Computed values

With PBEsol, we obtain for Ba2In2O5 (barium indium oxide) (space group C2/m, no. 12) a mean atomic volume of 16.9 Å^3/atom. When Ba2In2O5 (Ima2) is measured, the volume is 16.97 Å³/atom (diffraction).